[HSE06 hybrid DFT] InSiTe₃ in R3̄: calculated Eg = 1.2 eV
[HSE06 hybrid DFT] AuSc₃O₆ in Pbca: calculated Eg = 2.6 eV
[r2SCAN+rVV10] Pd₄AgTe in P2₁/m: calculated Eg = 0.0 eV
[G0W0 with spin-orbit coupling] Zn₃Te₂S in Cc: calculated Eg = 2.4 eV
[HSE06 hybrid DFT] Rb₃AuGe₄ in Pmmn: calculated Eg = 1.3 eV
[r2SCAN+rVV10] Mn3N in P6322: calculated Eg = 0.0 eV
[r2SCAN meta-GGA] MnNiSi₂ in P2₁: calculated Eg = 0.0 eV
[HSE06 hybrid DFT] NdZnAsO in P4/nmm (remark: 4f levels left out): calculated Eg = 1.6 eV; vs lab value: band gap = 1.9 eV (optical)
[HSE06 hybrid DFT] Ca2(O2)F2 in C2/m: calculated Eg = 5.8 eV
[HSE06 hybrid DFT] BaSn₂Cl₆ in P3̄1m: calculated Eg = 3.8 eV
[evGW0] Zn₅Se₄S in I4̄: calculated Eg = 3.1 eV; vs lab value: ZnS0.2Se0.8 (P63mc): band gap = 2.84 eV (nanostructure, UV-vis absorption edge)
[HSE06 hybrid DFT] BiSb₃Se₆ in P2₁/m: calculated Eg = 0.8 eV
[HSE06 hybrid DFT] Rb₂AgAs in Cmcm: calculated Eg = 1.7 eV
[HSE06 hybrid DFT] InSbTe₃ in R3m: calculated Eg = 0.3 eV
[r2SCAN meta-GGA] MnAlB in C2/m: calculated Eg = 0.0 eV
[r2SCAN meta-GGA] Li₈TiO₆ in P6₃cm: calculated Eg = 4.6 eV
[r2SCAN+U+rVV10] Ga₂VO₄ in P4₁22: calculated Eg = 0.4 eV
[G0W0 with spin-orbit coupling] ZrGe₂O₆ in P4₂/mnm: calculated Eg = 5.0 eV
[r2SCAN meta-GGA] V₅Se₂S₆ in C2/m: calculated Eg = 0.2 eV
[HSE06 hybrid DFT] InAsTe in Pnma: calculated Eg = 0.8 eV
[HSE06 hybrid DFT] Rb₂PO₃F (dirubidium monofluorophosphate) in Pnma: calculated Eg = 6.2 eV
[r2SCAN meta-GGA] Hf₄NbSn₃ in P3̄1m: calculated Eg = 0.0 eV
[DD-RSH-CAM with spin-orbit coupling] MgHgSn₂P₄ in I4̄: calculated Eg = 1.3 eV
[r2SCAN meta-GGA] Sc₆Ni₂Pd in Immm: calculated Eg = 0.0 eV